First-principles data

With HSE06+D3, we obtain for Bi₂Se₂Te in Cm, monoclinic a calculated Eg of 0.85 eV. Experimentally, Bi2Se2Te (alloy, R-3m) has a band gap of 0.25 eV (ARPES at 10-80 K).